First-principles data

GW (G0W0 from r2SCAN) gives double perovskite barium yttrium tantalate (Fm3̄m) a calculated band gap of 5.53 eV. In experiments on it, the band gap is 4.6 eV (powder, diffuse reflectance).

HSE06 gives V₂P₃O₁₀ (P2₁/m) a calculated band gap of 1.63 eV.